Simulation summary

At the HSE06 level, BaLuAgTe3 (Cmcm) shows a theoretical bandgap of 1.3 eV.

At the HSE06 with spin-orbit coupling level, Mg5N2Te2 (Pbam) shows a theoretical bandgap of 2.1 eV.

At the HSE06 level, Gd2 Ir1 O6 (P212121) shows a theoretical bandgap of 2.2 eV.

According to r²SCAN, Ba8 O32 Pb1 Sr7 (P1) has a theoretical bandgap of 3.1 eV.

According to HSE06, Y3GaO6 (Cmc21) has a theoretical bandgap of 5.5 eV. Experimentally, Y3GaO6 (Cmc21) has a band gap of 5.49 eV (powder, UV-visible absorption).

At the G0W0 with spin-orbit coupling level, Li2TeO4 (Pbcn) shows a theoretical bandgap of 5.3 eV.

At the HSE06 level, As3 Bi3 Mo4 Te8 (P3) shows a theoretical bandgap of 0.7 eV.

At the r²SCAN level, Bi1 La1 Pb6 (Fm-3m) shows a theoretical bandgap of 0.0 eV.

At the HSE06 level, Cs3NbS4 (Pnma) shows a theoretical bandgap of 3.6 eV.

At the HSEsol level, Ni1 O2 Sr1 (R-3) shows a theoretical bandgap of 3.5 eV.

According to DD-r²SCANH with spin-orbit coupling, Hg3 S2 Se4 Zn3 (I-42d) has a theoretical bandgap of 1.2 eV.

At the HSE06 level, Ag2 Al2 S1 Se3 (C2) shows a theoretical bandgap of 2.5 eV.